We ran GFN1-xTB (tight binding) on AlN3Ti4 MAX phase (-1% biaxial strain in the (0001) plane) and found that its softest optical mode frequency at q = 0 (negative if unstable) is 56.92 cm⁻¹.
When Tl2MgZnH6 in Fm-3m (+0.8% biaxial strain in the (110) plane) is calculated with PBE (remark: doubtful), the harmonic average of the effective mass of holes over crystal directions is 0.671 m_e.
We ran LAK on WReS4 in P21/m (remark: doubtful: it includes the strain energy of another functional's geometry) and found that its E_form is -0.6 eV atom⁻¹.
When Ni3PdSi4 in R3, No. 146 is calculated with MACE-MPA-0 (machine-learned potential), the atomic volume is 12 Å3/atom.
We ran r²SCAN on CaCu2P2 in I4/mmm, No. 139 and found that its mean density of states in a window of roughly ±0.2 eV centred on E_F is 0.273 states/eV per atom.
When FeRe3Si4 in R3, No. 146 is calculated with PET-OMat-S (machine-learned potential), the E_form is -0.3 eV atom⁻¹.
When BiKO6Ru2 in P4/mmm, No. 123 is calculated with PBE, the mean density of states in a window of roughly ±0.2 eV centred on E_F is 0.515 states/eV per atom.
When CuAu-ordered AgInSe2 (+3% biaxial strain in the (110) plane) is calculated with MACE-MPA-0+D3(BJ) (machine-learned potential) (remark: without LO-TO splitting), the maximum zone-center phonon frequency (no LO-TO splitting) is 199 cm⁻¹. Measurements on unstrained AgInSe2 (I-42d) find a highest zone-centre phonon of 219 cm⁻¹ (single crystal, polarised far-infrared reflectivity at room temperature).
When CdHgZn2S4 in Cm is calculated with PET-MAD-S 1.6 (machine-learned potential), the incompressibility is 63 GPa.
When Hf2N2OTi in I4/mmm, No. 139 (at 8 GPa) is calculated with PET-OMat-S (machine-learned potential), the atomic volume is 11 Å3/atom.
We ran MACE-MPA-0 (machine-learned potential) on BaO6PbZr2 in Cmmm, No. 65 and found that its atomic volume is 15 Å3/atom.
We ran optB88-vdW on AlGaIn2O6 in R3, No. 146 (+2% uniaxial strain along [0001]) and found that its harmonic average of the effective mass of holes over crystal directions is 1.608 m_e.
When a 2D sheet of BiSbSe2Te is calculated with r2SCAN+rVV10, the ionization potential (IP) is 5.8 eV.
When Mg3O4Zn in Pm-3m, No. 221 is calculated with r²SCAN (remark: without LO-TO splitting), the maximum zone-center phonon frequency (no LO-TO splitting) is 532 cm⁻¹.
We ran r²SCAN on AlBa2NbO6 in P4/mmm, No. 123 (at 7.5 GPa) and found that its unit-cell parameter a is 3.966 Å, its lattice parameter c is 7.861 Å, its density ρ is 6.589 g/cm^3, its average distance from each atom to its closest neighbor is 2.111 Å and its average Al-site bond length (6 nearest neighbors) is 1.980 Å.
When LaMnFeIr2As12 in P-1 is calculated with PBE, the unit-cell parameter a is 7.360 Å, the lattice parameter b is 7.361 Å, the lattice parameter c is 7.366 Å, the density ρ is 8.270 g/cm^3 and the average distance from each atom to its closest neighbor is 2.435 Å.
We ran r²SCAN on HfSi4TiZr2 in Pmm2, No. 25 (at 3 GPa) and found that its unit-cell parameter a is 3.755 Å, its lattice parameter b is 7.536 Å, its lattice parameter c is 4.756 Å, its density ρ is 6.431 g/cm^3, its average distance from each atom to its closest neighbor is 2.654 Å and its smallest first-neighbour distance of hafnium is 2.747 Å.
When CoAl2O4 in Fd-3m is calculated with PBE, the calculated band-gap energy is 1.3 eV. As measured, CoAl2O4 (Fd-3m) has a band gap of 3.9 eV (powder, nanostructure, diffuse reflectance).
When AlGaN2 in P3m1, No. 156 is calculated with HSE06@PBE, the calculated band-gap energy is 4.2 eV.
When RuO2 in P42/mnm (-1.2% biaxial strain in the (001) plane) is calculated with GFN1-xTB (tight binding), the E(ε) − E(0) is 2.492 meV per atom and the mean in-plane stress (negative in compression) is -3.764 GPa.
We ran PBEsol on tausonite (O3SrTi) and found that its unit-cell parameter a is 3.893 Å, its density ρ is 5.165 g/cm^3 and its average distance from each atom to its closest neighbor is 2.108 Å. In the lab, O3SrTi (Pm-3m) shows a = 3.905 Å (perovskite, 298 K, cubic or pseudocubic cell) and a density of 5.13 g/cm³ (isometric, single crystal).
When CuInF4 in C2/m is calculated with PBEsol (remark: doubtful), the lattice parameter b is 7.323 Å.
When Rb3NbO8 in I-42m is calculated with HSE06@PBE, the calculated band-gap energy is 5.1 eV.
We ran LDA on Al2SeTe in R3m, No. 160 and found that its atomic volume is 27 Å3/atom.